We ran r²SCAN on chromium gallium carbide MAX phase (ISPIN = 1) and found that its cell volume per atom is 11 Å³/atom.
We ran r²SCAN on Mo2B (Cmcm) and found that its cell volume per atom is 12 Å³/atom. In the lab, Mo2B (I4/mcm) shows a volume of 12.15 Å³/atom (diffraction).
We ran r²SCAN on Mg2Ta3WN6 (#193) and found that its cell volume per atom is 10 Å³/atom.
We ran r2SCAN+rVV10 on Ac2SnI2 (R-3m) and found that its cell volume per atom is 44 Å³/atom.
When CaLaFeMoO6 (#7) is calculated with r2SCAN+U, the cell volume per atom is 12 Å³/atom.
We ran r²SCAN on neodymium indium oxide perovskite and found that its cell volume per atom is 14 Å³/atom.
When C40 niobium disilicide (#180) is calculated with r2SCAN+rVV10, the cell volume per atom is 14 Å³/atom. Experimentally, it has a volume of 14.60 Å³/atom (diffraction).
When AcFeN2 (#152) is calculated with r2SCAN+rVV10, the cell volume per atom is 16 Å³/atom.
When IrZn7Ge8As12P4 (#1) is calculated with HSEsol, the cell volume per atom is 21 Å³/atom.
We ran r2SCAN+rVV10 on NaBa2Ta3O9 (#164) and found that its cell volume per atom is 13 Å³/atom.
We ran r²SCAN on Ba3Co10O17 (R-3m) and found that its cell volume per atom is 11 Å³/atom. Experimentally, Ba3Co10O17 (R-3m) has a volume of 11.20 Å³/atom (296 K, diffraction).
We ran HSE on Mg2GaAsN4 (#31) and found that its cell volume per atom is 12 Å³/atom.